Computed values

HSE06 hybrid DFT run on B2C6Ca (Fmm2) finished: complexity factor of the electrons in HSE06 = 3, electron mass in HSE06, in the lightest direction = 0.19 mₑ, electron mass in HSE06, in the heaviest direction = 1.32 mₑ, least vertical distance from the electrons' band to the next, near its edge, in HSE06 = 0.41 eV, assured complexity factor of the electrons in HSE06 = 3, assured density-of-states mass of the electrons in HSE06 = 0.54 mₑ
r2SCAN meta-GGA run on Fe2Ga5 (P4/mbm) finished: volume = 15 Å³ per atom
r2SCAN meta-GGA run on Ca2Pd3Sb4 (I4/mmm) finished: formation energy = -0.8 eV per atom
r2SCANh run on CoP3 (Im-3) finished: magnetic moment = 0.0 μB per atom
r2SCANh run on Ba24CrHf5O36 (P-1) (remark: the magnetic order is undecided) finished: largest atomic moment = 1.72 μB, magnetisation = 0.02 T
r2SCAN meta-GGA run on SrHf15Ti16Al16 (P-3m1) finished: magnetic moment = 0.0 μB per atom
HSE06+D3 run on BiGaSe3 (Pm) finished: calculated least direct gap = 1.86 eV, calculated band gap with spin-orbit coupling = 1.48 eV, density = 6.33 g/cm³, energy above competing phases = 44 meV/atom
r2SCAN meta-GGA run on Fe7Ni5 (Cmmm), (061)-oriented surface finished: surface energy = 2.3 J/m²
r2SCAN+D4 run on Se3Ti (P21/m) finished: density = 5.38 g/cm³, energy above competing phases = 14 meV/atom
HSE06 hybrid DFT run on Mo2O6Ta (P42/mnm) finished: largest atomic moment = 1.56 μB, magnetisation = 0.00 T, lead of parallel spins over the best other order = -56 meV per magnetic atom
r2SCAN meta-GGA run on InO6SbZn2 (R3) finished: formation energy = -1.6 eV per atom
r2SCAN meta-GGA run on K2O3Zn2 (P21/c) finished: volume = 15 Å³ per atom
Boltzmann equation in PET-MAD, on a structure that the potential relaxed and DFT didn't, with Mg's mass set to 65.4 run on Cu2MgSnTe4 (I-42m), temperature: 300, mass of: Mg, mass: 65.4 finished: mean lattice thermal conductivity at 300 K by the Boltzmann equation in a learned potential, with one element's mass changed = 6.63 W/(m K), lattice thermal conductivity in its best direction at 300 K by the Boltzmann equation in a learned potential, with one element's mass changed = 6.98 W/(m K), lattice thermal conductivity in its worst direction at 300 K by the Boltzmann equation in a learned potential, with one element's mass changed = 5.94 W/(m K), ratio of the best direction's lattice thermal conductivity to the worst's at 300 K by the Boltzmann equation in a learned potential, with one element's mass changed = 1.18, mean lattice thermal conductivity with one isotope of each element at 300 K by the Boltzmann equation in a learned potential, with one element's mass changed = 6.77 W/(m K), mean width of the phonons, as a share of their frequency, at 300 K by the Boltzmann equation in a learned potential, with one element's mass changed = 1.28 %
r2SCAN meta-GGA run on NbOsSi (Pnma), (013)-oriented surface finished: surface energy = 2.6 J/m²
a hybrid's calculation of manganese's light (HSE06 ΔSCF on r2SCAN+U's structure, scaled to measurement) run on CaNb2O4 (Pbcm) finished: energy of Mn²⁺'s emission = 1.738 eV
r2SCAN meta-GGA run on α-AlLiO2 (R-3m) finished: binding energy of a hydrogen-like donor = 91.4 meV, orbital radius of a hydrogen-like donor = 7.2 Å, static permittivity that screens a point charge = 10.9
r2SCAN+rVV10 run on BrClK2 (R-3m) finished: calculated band gap = 5.2 eV
r2SCAN+rVV10 run on S4SnZn2 (I-4) finished: volume = 22 Å³ per atom
r2SCAN meta-GGA run on B33 HfPt (Cmcm) finished: formation energy = -1.2 eV per atom; vs experiment: formation enthalpy = -226 kJ/mol, or -1.171 eV/atom (experimental value quoted from Gachon et al.)
r2SCAN meta-GGA run on LiSc4Se5 (I4/m) finished: magnetic moment = 0.0 μB per atom
r2SCAN meta-GGA run on SiTe4Tl2Zn (I-42m) finished: magnetic moment = 0.0 μB per atom
the study of adsorption in HSE06 (starting from r2SCAN's structures) run on NbTa (Pm-3m), (110)-oriented surface finished: adsorption energy of H by HSE06 = -1.17 eV, adsorption energy of CH3 by HSE06 = -0.28 eV, adsorption energy of H less that of CH3 by HSE06 = -0.89 eV
HSE06 hybrid DFT run on SrCu2O2 (I41/amd) finished: calculated band gap = 3.2 eV; vs experiment: band gap = 3.3 eV (298 K)
the study of adsorption in HSE06+D4 (starting from r2SCAN+rVV10's structures) run on Br2HfSe2 (C2/m), (001)-oriented surface finished: adsorption energy of H by HSE06+D4 = 0.97 eV
r2SCAN meta-GGA run on InO2Sn (R-3m) finished: bulk modulus = 121 GPa
HSEsol run on Ag16Al8Ga7LuSe32 (I-4) finished: calculated band gap = 1.8 eV
DFT (PBEsol) run on Mo2NbO6 (P42/mnm) finished: density = 6.28 g/cm³, energy above competing phases = 68 meV/atom, states at Fermi level = 0.36 per eV per atom
HSE06 hybrid DFT run on BaCuLaSe3 (Pnma) finished: calculated least direct gap = 1.98 eV
r2SCAN+rVV10 run on Hf3Te4 (P63/m) finished: elongation of the equilibrium shape = 1.16, flatness of the equilibrium shape = 1, share of the equilibrium shape on its main form of face = 53 %, mean surface energy of the equilibrium shape = 0.76 J/m², formation energy of a 5 nm particle = -0.702 eV per atom, sphericity of the equilibrium shape = 0.96
r2SCAN+rVV10 run on CrB-type BTa, (130)-oriented surface finished: work function = 4.8 eV; vs experiment: BTa (Cmcm): work function = 2.9 eV
r2SCANh run on Ba2FeNbO6 (Fm-3m) finished: calculated band gap = 3.0 eV
the study of a defect in DD-RSH-CAM (with r2SCAN+rVV10's lattice and size correction) run on InGa3As4 (P-43m), interstitial In finished: defect's deepest level by DD-RSH-CAM, from the nearer band edge = 0.44 eV